Calculated properties

| Crystal | Symmetry | measured | Functional | Remark | Result |
|---|---|---|---|---|---|
| monoclinic In2SnS4 | C2/m | - | HSE06 | - | computed minimum vertical gap between the valence and conduction bands 1.55 eV |
| monoclinic ZrVO4 | P2/c | - | r2SCANh | - | computed minimum vertical gap between the valence and conduction bands 2.22 eV; density ρ 5.53 g/cm^3; formation energy ΔE_cp relative to the most competing phases 1 meV atom⁻¹ |
| YbMg2Bi2 | P-3m1 | band gap 0.3 eV (powder, thermal gap from Arrhenius fit of intrinsic resistivity) | HSE06 | - | computed minimum vertical gap between the valence and conduction bands 0.83 eV |
| monoclinic KAlTe2 | C2/c | - | HSE06 | - | computed minimum vertical gap between the valence and conduction bands 2.85 eV; computed band-gap energy (incl. SOC) 2.77 eV |
| monoclinic YO(OH) | - | - | HSE06 | - | computed minimum vertical gap between the valence and conduction bands 5.88 eV; computed band-gap energy (incl. SOC) 5.82 eV |
| tetragonal GaTiSbO6 | P4_2nm | - | HSE06 | - | computed minimum vertical gap between the valence and conduction bands 3.43 eV; computed band-gap energy (incl. SOC) 3.43 eV |
| Cu2ZnSiTeSe3 | P1 | - | HSE06 | - | computed minimum vertical gap between the valence and conduction bands 1.76 eV; computed band-gap energy (incl. SOC) 1.64 eV |
| tetragonal Mg2HgCdS4 | I-4 | - | r2SCAN+rVV10 | - | computed minimum vertical gap between the valence and conduction bands 2.12 eV |
| monoclinic KCu3Te2 | C2/m | - | HSE06 | - | computed minimum vertical gap between the valence and conduction bands 1.14 eV; computed band-gap energy (incl. SOC) 1.02 eV |
| monoclinic KNa3Al4S6 | C2/m | - | HSE06 | - | computed minimum vertical gap between the valence and conduction bands 3.30 eV |
| BaZr(AsO4)2 | C2/m | - | HSE06 | - | computed minimum vertical gap between the valence and conduction bands 5.81 eV; computed band-gap energy (incl. SOC) 5.81 eV; density ρ 4.30 g/cm^3; formation energy ΔE_cp relative to the most competing phases -7 meV atom⁻¹ |
| monoclinic Ni(C2H3N)2Br2·4H2O | P2_1/c | - | HSE06 | - | computed minimum vertical gap between the valence and conduction bands 5.53 eV |
| orthorhombic K2Cu2SnTe4 | Ibam | - | HSE06 | - | computed minimum vertical gap between the valence and conduction bands 1.09 eV; computed band-gap energy (incl. SOC) 0.86 eV |
| orthorhombic Zn2BeO3 | Imm2 | - | HSE06 | - | computed minimum vertical gap between the valence and conduction bands 3.59 eV |
| trigonal Ba3Fe3Ge2NbO14 | P321 | - | r2SCANh | - | computed minimum vertical gap between the valence and conduction bands 3.71 eV; computed band-gap energy (incl. SOC) 3.49 eV; density ρ 5.07 g/cm^3; formation energy ΔE_cp relative to the most competing phases 2 meV atom⁻¹ |
| AsS2 | C2 | - | HSE06 | - | computed minimum vertical gap between the valence and conduction bands 2.83 eV; computed band-gap energy (incl. SOC) 2.47 eV |
| triclinic NiTa2O6 | P-1 | - | r2SCAN+U | - | computed minimum vertical gap between the valence and conduction bands 3.67 eV |
| perovskite LaErO3 | - | - | HSE06 | 4f levels left out | computed minimum vertical gap between the valence and conduction bands 6.40 eV |
| orthorhombic AgZnInSe3 | C222_1 | - | HSE06 | - | computed minimum vertical gap between the valence and conduction bands 1.25 eV; computed band-gap energy (incl. SOC) 1.17 eV |
| CsHg2Br5 | P21/m | - | HSE06 | - | computed minimum vertical gap between the valence and conduction bands 3.03 eV; computed band-gap energy (incl. SOC) 2.89 eV |
| tetragonal Ba6Al2O8(O2) | I4/m | - | HSE06 | - | computed minimum vertical gap between the valence and conduction bands 4.01 eV |
| tetragonal Ge5Te4Se | I4/mmm | - | HSE06+D3 | - | computed minimum vertical gap between the valence and conduction bands 0.17 eV; computed band-gap energy (incl. SOC) 0.00 eV; density ρ 6.52 g/cm^3; formation energy ΔE_cp relative to the most competing phases 42 meV atom⁻¹ |
| monoclinic Ga3AlN4 | Pm | Al0.25Ga0.75N (alloy): optical gap 4.2 eV (film, nanostructure, 10 K, approximate absorption edge, waveguide layer in GaN quantum dot heterostructure, photoluminescence excitation); Ga3AlN4 (alloy, P63mc): band gap 3.95 eV (film, 106 nm, 300 K, spectroscopic ellipsometry) | HSE06+D3 | - | computed minimum vertical gap between the valence and conduction bands 3.91 eV; computed band-gap energy (incl. SOC) 3.91 eV; density ρ 5.58 g/cm^3; formation energy ΔE_cp relative to the most competing phases 4 meV atom⁻¹ |
| Cu2ZnSiSe3S | Cm | - | HSE06 | - | computed minimum vertical gap between the valence and conduction bands 1.78 eV |